At the HSE06 level, CuZn$_{2}$AlSe$_{4}$ in I-42m shows a largest eigenvalue of the κ$_{l}$ tensor at room temperature (HSE06 + BTE) of 8.14 W/mK.

At the r2SCAN0 level, ZnAl$_{10}$O$_{16}$ in R3m shows a calculated bandgap energy of 7.9 eV.

At the r²SCAN level, the (110) facet of disilicon dinitride oxide (Si$_{2}$ON$_{2}$) in Cmc2$_{1}$ shows an ionisation energy of 6.9 eV.

At the G₀W₀@PBEsol level, MgTi$_{4}$N$_{5}$ in Immm (start: PBEsol) shows an electron lifetime at 2 eV (G0W0 on PBEsol) of 2.79 fs, an electron λ$_{inel}$ (2 eV, G₀W₀ on PBEsol) of 0.5 nm, a quasihole lifetime at 2 eV from one-shot GW on top of PBEsol of 10.7 fs, an inelastic mean free path λ$_{h}$ for holes at 2 eV from one-shot GW with a PBEsol starting point of 4.1 nm and an electron λ$_{inel}$ (5 eV, G₀W₀ on PBEsol) of 0.3 nm.

At the r²SCAN level, Na$_{2}$MgSn in P6$_{3}$/mmc shows a K$_{0}$ of 26 GPa.

According to r²SCAN, Sc$_{3}$PtSi$_{3}$ in Pnma has a ρ$_{calc}$ of 5.72 g cm⁻³, a decomposition energy ΔE$_{d}$ (compound minus competing phases) of -9 meV/atom, a cohesive energy E$_{c}$ of 5.59 eV per atom and a N(E$_{F}$) of 0.54 per eV per atom.

At the r2SCAN's bands fitted to HSE06's (with spin-orbit coupling) level, AgCuZnSiTe$_{4}$ in I-4 (temperature: 600, bands: hse06, carriers: holes, doping: 19) shows a HSE06 band gap of the underlying bands, including spin–orbit coupling of 1.47 eV.

According to r²SCAN, the (0001) facet of LaGaTe$_{2}$ in R-3m has an ionisation energy of 4.6 eV.

At the HSE06 with spin-orbit coupling where it matters, averaged at 300 K, over all directions level, Ga$_{2}$BiP in I-42d (carriers: holes) shows an average hole effective mass (HSE06) of 0.265 m0.

According to B3LYP, zinc sulphide (ZnS) in R3m has a calculated minimum vertical gap between the valence and conduction bands of 3.39 eV, a ρ$_{calc}$ of 3.89 g cm⁻³ and a decomposition energy ΔE$_{d}$ (compound minus competing phases) of -682 meV/atom. Measurements on ZnS (wurtzite, P63mc) find a density of 4.1 g/cm³ (synthetic). Measurements on ZnS (β, F-43m) find a band gap of 3.66 eV.

At the r²SCAN level, α2-Au$_{3}$Zn shows a volume of 17 Å^3/atom. Experiment gives it a volume of 16.26 Å³/atom (diffraction).

At the r²SCAN level, MnPd5 in P-62m shows a ρ$_{calc}$ of 10.83 g cm⁻³, a decomposition energy ΔE$_{d}$ (compound minus competing phases) of 30 meV/atom and a cohesive energy E$_{c}$ of 4.18 eV per atom.